Simulation summary

scalar-relativistic MP2 run on an isolated pair of neutral Kr and Tc atoms, lowest electronic state found, head-on collision, by centre-of-mass energy (remark: not checked against measurements) finished: turning-point distance for a collision energy of 1 eV = 2.410 angstrom, turning-point distance for a collision energy of 10 eV = 1.717 angstrom, turning-point distance for a collision energy of 30 eV = 1.442 angstrom, turning-point distance for a collision energy of 100 eV = 1.149 angstrom, turning-point distance for a collision energy of 300 eV = 0.901 angstrom, turning-point distance for a collision energy of 1000 eV = 0.643 angstrom
rev-vdW-DF2 run on CH adsorbed at the Ru/Si-terminated (110) face of CsCl-type RuSi finished: minimum adsorbate–surface C–Si distance = 1.82 angstrom, minimum adsorbate–surface C–Ru distance = 2.08 angstrom, C-H bond length of the adsorbed species = 1.10 angstrom
LC-ωPBE-D3(BJ)/SMD//B3LYP-D4 run on aqueous cleavage of the Si-N bond of Si(NH2)3-NHSiH3 (a cluster model of silicon nitride) by HO2⁻ (keeping its O-O bond), 3 further explicit waters, etchant at 1 mol/L, associative path (remark: this method missed its lab check; the change with temperature is unreliable; ωB97M-V's Si-N barriers are far below those from measured etch rates) finished: log10 of the per-bond transition state theory rate in s⁻¹ at 80 °C in 1 M etchant = 2.1
r²SCAN+rVV10 run on HfO2:Bi (6.25 cat%) in the monoclinic P21/c phase with compensating V_O on 1.56% of sites, stress-free, one quasi-random Hf30Bi2O63 cell finished: one third of the trace of the static dielectric tensor at fixed strain = 18.2, smallest principal component of the clamped static dielectric tensor = 15.1, median principal value of the static relative permittivity tensor, constant strain = 19.1, largest eigenvalue of the static dielectric tensor at fixed strain = 20.2
r²SCAN ΔSCF on r²SCAN+rVV10 geometries run on bare Cu(111), O atom (bonded to Ru) of intact adsorbed RuO4, coverage 1.14 per nm² (remark: not checked against measurements) finished: initial-state component of the O 1s binding energy shift with respect to O bound to Ru in gaseous RuO4, vacuum-referenced by adding the adsorbate-free surface's work function = -1.64 eV
ωB97M(2) with measured sublimation enthalpies run on the reaction Ir(MeCp)(chd)(g) + 9/2 H2(g) → Ir(s) + 6 C2H4(g), chd: 1,3-cyclohexadiene (remark: the same calculation in ωB97M-V missed its lab check) finished: enthalpy change of the reaction at 298 K = 1.84 eV
r²SCAN + Landauer transport run on interstitial H at the Σ11 (113)[1-10] symmetric tilt grain boundary in fluorite CoSi2, 1.07 solute atoms per nm² (remark: this method missed its lab check on pure metals' clean boundaries) finished: excess specific resistance relative to the clean boundary = 0.21 fΩ m², area-normalized resistance = 2.17 fΩ m², average electron reflection coefficient = 63.5 %, ballistic Landauer conductance per unit area = 0.2924 ×10¹⁵ S/m²
HISS run on O_i near the a-Al2O3/a-InGaZn4O7 interface, 5.4 Å into the amorphous Al2O3 from interface 2, bonded to 1 O at charge +2, bonded to 4 Al at charge -2 (remark: one site in one model; the glass itself may hold the carrier; the defect moves or rebonds away from this site; not converged with the cell's size; its depth differs with its charge; the same calculation in HSE06 missed its lab check) finished: (0/-2) charge transition level above the a-InGaZn4O7 VBM = 2.48 eV
ωB97M-V without VV10//ωB97X-D3(BJ) run on gaseous GaH3(CO), name: carbonyltrihydridogallium finished: electric dipole moment = 1.82 D
HSE06-D3//r²SCAN+rVV10 run on SiF4 adsorbed on the chlorine-terminated Si0.5Ge0.5(100) surface with a (2×1) dimer reconstruction and a single Cl on each dimer atom, coverage 0.82 per nm², intact (remark: not checked against measurements; one random arrangement of the alloy) finished: Ead (negative values indicate attraction to the surface) = -0.19 eV
PBEsol ΔSCF on r²SCAN+rVV10 geometries run on hydroxyl-covered (0001) face of alpha-Al2O3 bearing 15.3 bridged OH groups per square nanometre, O atom (in C13H17HfO; bonded to C and Hf; accepting an H bond from O) of the adsorbed product of the step O-H* + Hf(MeCp)2Me(OMe) → O-Hf(MeCp)2(OMe)* + CH4, coverage 0.73 per nm² (remark: not checked against measurements; the product may have lower forms) finished: core-level O 1s binding-energy shift (relative to O bonded to C and Hf in gaseous Hf(MeCp)2Me(OMe)) = -1.16 eV
scalar-relativistic MP2 run on isolated neutral S–K diatomic system, lowest electronic state found, relative to the separate atoms (remark: not checked against measurements) finished: interaction energy at a separation of 1.6 Å = 7.505 eV, interaction energy at a separation of 1.8 Å = 2.712 eV, interaction energy at a separation of 2 Å = 0.002 eV, interaction energy at a separation of 2.2 Å = -1.425 eV
r²SCAN-D4/SMD//B3LYP-D4 run on the aqueous cleavage of the Si-Ge bond of SiH2(GeH3)-GeH3 (a cluster model of SiGe) by HF with acetic acid, 3 further explicit waters, etchant at 1 mol/L, its parts already together, associative path (remark: this method missed its lab check; in ωB97M-V/SMD it lies below a neighboring minimum, so is no barrier from that side) finished: ΔG‡(TS2) with respect to the separated reactants for Si–Ge bond scission at 25 °C = 91.5 kJ/mol, free energy of the H-transfer transition state TS3 relative to the isolated reactants at 25 °C = 78.1 kJ/mol
DFT (PBEsol) run on Mg-doped tetragonal (P42/nmc) ZrO2 with Mg on 3.12% of cation sites and compensating vacancies on 1.56% of O sites, clamped to the polar phase's (111) plane at +2% biaxial strain, in its own lowest orientation, one quasi-random Zr31MgO63 cell (remark: not checked against measurements; the tetragonal cell is distorted, and is tetragonal only on average) finished: average high-frequency dielectric constant ε∞ = 5.43
B3LYP-D4/C-PCM run on first transition state in the aqueous cleavage of the Ge-Ge bond of Ge(OH)3-GeH3 (a cluster model of germanium) by HF2⁻, 3 further explicit waters, etchant at 1 mol/L, associative path; at this point: Ge-F forms finished: d(Ge–Ge) for the bond to the leaving group = 2.428 angstrom, imaginary frequency magnitude = 52 cm^-1, Ge-F distance (forming bond) = 2.640 angstrom, entering group–reaction centre–leaving group angle = 78 degrees
B2GP-PLYP-D3(BJ)//ωB97X-D3(BJ) run on gas-phase dissociative ionization e⁻ + LiMe → Li + CH3⁺ + 2 e⁻ (remark: not checked against measurements) finished: thermochemical threshold at 0 K = 11.69 eV
PBE0-D3(BJ)//ωB97X-D3(BJ) run on the gas-phase oxidative addition Ru(chd)(CO)2 + HCl → RuH(chd)Cl(CO)2, chd: 1,3-cyclohexadiene (remark: the same calculation in ωB97M-V missed its lab check on activation energies; part of the path wasn't followed, so the barrier may be higher; a lower saddle may exist) finished: singlet TS enthalpy at 298 K with respect to the isolated reactants (step 2 of 2) = -25.6 kJ/mol
PBE0-D3(BJ) run on gaseous MgCp(iBu) finished: electric dipole moment = 0.30 D, HOMO energy, E_HOMO = -6.39 eV, calculated HOMO-LUMO energy gap = 6.04 eV, ZPE = 535.2 kJ/mol, absolute entropy at 298 K (standard state) = 441 J/(mol K), harmonic frequency of the mode with the highest IR intensity = 801 cm^-1
r2SCAN meta-GGA run on amorphous In-Ga-Zn oxide (In:Ga:Zn = 2:1:1), In atom (neighbours O at 2.06, 2.09, 2.15, 2.22 and 2.57 Å; nearest metal Ga at 3.23 Å; 4.42 Å from the defect) at an O vacancy (charge +1; the missing O was bonded to 3 In and 1 Zn; nearest metals In at 2.0 Å, Zn at 2.1 Å, In at 2.3 Å, In at 2.3 Å and In at 3.7 Å) (remark: not checked against measurements; a learned potential made the glass; it may ionize in a larger cell; this method's Ga and In couplings were 30 to 70% too small in two measured radicals; the isotropic part lacks core polarization; this form is never the stable one in HSE06) finished: ¹¹⁵In Fermi contact hyperfine coupling = 356 MHz, smallest-magnitude eigenvalue of the In-115 hyperfine matrix = 350 MHz, intermediate-magnitude principal value of the ¹¹⁵In hyperfine tensor = 350 MHz, principal value of A(¹¹⁵In) with the largest magnitude = 367 MHz
TASK run on Si dangling bond back-bonded to two Si and one O near the HfO2/Si(001) interface, 0.5 Å into the Si from interface 1, the upper (001) face of Si against HfO2 (remark: one site in one model; shallow levels aren't counted) finished: thermodynamically stable charge state with the Fermi level at the Si valence band maximum = 0.00 e, thermodynamically stable charge state for EF at the Si CBM = -1 e
r2SCAN meta-GGA run on F-43m 3C-SiC with Ga impurities filling 3.7% of the C sites (N_Ga = 1.8×10²¹ cm⁻³), periodic array of neutral dopants, at the undoped r2SCAN lattice, no spin-orbit coupling (remark: not checked against measurements) finished: total moment μ_tot per dopant = 0.78 Bohr magnetons, local spin moment m_Ga = 0.18 Bohr magnetons, magnetic moment on the neighbours of Ga = 0.14 Bohr magnetons
r²SCAN+rVV10 run on Sc,P-codoped polar orthorhombic HfO2 (Pca2₁) with 9.38% Sc and 9.38% P on the cation sites, stress-free, one quasi-random Hf26Sc3P3O64 cell, single domain, axis 1 the long one and 3 along the polarization as counted from fluorite finished: C33 (clamped-ion) = 431 GPa
rev-vdW-DF2 run on epsilon-hafnium dihydride finished: mean atomic volume = 8.7 Å^3/atom [measured: volume 8.77 Å³/atom (diffraction)]
transition-state theory on ωB97M-V//r²SCAN+rVV10 run on hydroxylated ZrO2(-111) in the monoclinic phase, with 4.5 bridging OH/nm², reaction O-H* + Hf(MeCp)2Me(OMe) → O-Hf(MeCp)2Me* + MeOH (Hf(MeCp)2Me(OMe) = methoxo(methyl)bis(methylcyclopentadienyl)hafnium), 1.33 nm² cell, gas at 10 Pa (remark: r2SCAN+rVV10 missed its lab check on sticking probabilities; a lower path may exist; includes a rearrangement of the surface) finished: lg(r_net / s⁻¹) per site, competing pathways excluded, T = 150 °C = 4.1, lg(r_net / s⁻¹) per site, competing pathways excluded, T = 250 °C = 4.1, lg(r_net / s⁻¹) per site, competing pathways excluded, T = 350 °C = 3.8, lg(r_net / s⁻¹) per site, competing pathways excluded, T = 450 °C = 2.9